Simulation summary

| compound | space group | case | method | remark | result | experiment |
|---|---|---|---|---|---|---|
| CaZnGeSe4 | I-4 | - | DFT-PBEsol | - | θD from the mean sound velocity 139.8 K | - |
| NbTa2Mo3 | Amm2 | - | DFT-r2SCAN | - | enthalpy of formation -0.11 eV per atom | - |
| Ga3AlP2As2 | Fmm2 | - | DFT (LDA) | - | average volume per atom 21.2 Å³/atom | - |
| LiZrSe2 | P-3m1 | +1.5% uniaxial strain along [0001], other dimensions held | MACE-MPA-0 (machine-learned potential) | - | elastic strain energy 1.451 meV/atom; uniaxial stress (tension positive) 1.484 GPa | - |
| VCu7 | Fm-3m | - | r2SCAN+rVV10 | - | enthalpy of formation 0.11 eV per atom | - |
| cristobalite-like germanium diselenide | I-42d | - | PET-MAD-S 1.6 (machine-learned potential) | - | lattice thermal conductivity (κxx + κyy + κzz)/3 at room temperature 4.282 W m⁻¹ K⁻¹; κL perpendicular to c at room temperature 3.795 W m⁻¹ K⁻¹; κL along the c axis at room temperature 5.255 W m⁻¹ K⁻¹; mean κ_lat of the monoisotopic crystal at room temperature 4.439 W m⁻¹ K⁻¹ | - |
| PbRe2O6 | P-31m | - | SOGGA | - | mean density of states in a window of roughly ±0.2 eV centred on EF 0.522 states/eV per atom; near-EF spin polarization -45.86 %; largest local spin magnetic moment μ_spin 0.743 Bohr magnetons | - |
| Mg6CdZnS8 | P4/mmm | - | DFT-r2SCAN | - | directional harmonic mean hole mass ⟨1/mh*⟩⁻¹ 0.453 m0 | - |
| CaMgCu | I4mm | - | SCAN | - | average Fermi velocity 5.392 10⁵ m/s | - |
| InGa2Te2 | R3m | - | DFT-r2SCAN | - | bulk modulus B0 37 GPa | - |
| Cd2Hg2SeTe3 | R3m | - | DFT (LDA) | - | enthalpy of formation -0.27 eV per atom | - |
| Ag3AuO2 | R-3m | - | MACE-MPA-0 (machine-learned potential) | - | G_Hill 5.52 GPa; isotropic Young's modulus in the Voigt–Reuss–Hill (VRH) scheme 16.12 GPa; elastic stiffness coefficient c11 75.12 GPa; elastic stiffness coefficient c12 67.77 GPa; elastic stiffness coefficient c13 58.57 GPa; elastic stiffness coefficient c33 89.08 GPa | - |
| Ru2NiAl3 | P-3m1 | at 2.5 GPa | DFT-HSE06 | - | calculated Eg 0.00 eV | - |
| ErLuV2O8 | I-4 | - | PET-OMat-S (machine-learned potential) | - | frequency of the lowest Γ-point optical mode (negative values denote imaginary frequencies) 106.5 cm^-1 | - |
| GaAlInB2N5 | Cm | - | DFT-PBEsol | - | low-frequency dielectric constant 14.1 | - |
| BaCoIrCu | Cm | - | r2SCAN+rVV10 | - | mean density of states in a window of roughly ±0.4 eV centred on EF 0.582 states/eV per atom; near-EF spin polarization -13.31 %; largest local spin magnetic moment μ_spin 1.835 Bohr magnetons | - |
| Mg4Pd2GaAl | P-6m2 | - | AM05 | doubtful: it includes the strain energy of another functional's geometry | enthalpy of formation -0.44 eV per atom | - |
| ZnAl2GeO6 | P-3m1 | - | RPA@r2SCAN | - | enthalpy of formation -2.40 eV per atom | - |
| EuAs2O4I | P4/mmm | - | DFT-r2SCAN | - | average volume per atom 16.2 Å³/atom | - |
| spinel magnesium orthosilicate | - | -3.6% biaxial strain in the (001) plane | PBE0-1/3 | - | calculated Eg 9.07 eV | unstrained Mg2SiO4 (Pnma): optical gap = 8.4 eV (optical absorption and reflectivity) |
| A15 Nb3Au | - | -1.5% biaxial strain in the (111) plane | r2SCAN+SOC | - | average volume per atom 17.5 Å³/atom | unstrained Nb3Au (Pm-3n): volume = 17.73 Å³/atom (diffraction) |
| BaMgSbH | P3m1 | - | optB88-vdW | - | enthalpy of formation -0.91 eV per atom | - |
| Ba4Tl3InAs4 | Cm | - | DFT-r2SCAN | - | average volume per atom 34.1 Å³/atom | - |
| cesium cyanide | Pmmn | - | DFT-PBEsol | doubtful | CBM effective mass 1.01 m0 | - |
| InSnF5 | Immm | - | DFT-r2SCAN | doubtful | directional harmonic mean hole mass ⟨1/mh*⟩⁻¹ 1.945 m0 | - |
| L12 TiPd3 | - | -1% biaxial strain in the (001) plane | SevenNet-l3i5 (machine-learned potential) | - | average volume per atom 15.0 Å³/atom | unstrained TiPd3 (Pm-3m): volume = 13.94 Å³/atom (diffraction) |
| ZrHf2Ru | P4mm | - | optPBE-vdW | - | enthalpy of formation -0.33 eV per atom | - |
| Ir3Ga2Al | P4/mmm | +1.5% biaxial strain in the (001) plane, other dimensions held | SevenNet-0 (machine-learned potential) | without LO-TO splitting | top zone-centre optical mode 301 cm^-1 | - |
| Ni2SnPbO6 | R3 | - | r2SCAN+rVV10 | doubtful: the cell and its end members may not have kept one structure | energy of mixing ΔE_mix (reference states: NiSnO3 and NiPbO3, both in space group R-3) 6.664 meV/atom | - |
| Mg2ZrZn6 | P6/mmm | - | DFT-PBEsol | - | average volume per atom 16.3 Å³/atom | - |
| Mg2CdZn2Se5 | R3m | +1.5% biaxial strain in the (0001) plane | rVV10 | - | calculated Eg 0.93 eV | - |
| tetragonal strontium carbide | I4/mmm | -0.5% biaxial strain in the (100) plane | DFT-PBEsol | without LO-TO splitting | top zone-centre optical mode 1865 cm^-1 | unstrained SrC2 (I4/mmm): highest zone-centre phonon = 1847 cm⁻¹ (powder, Raman) |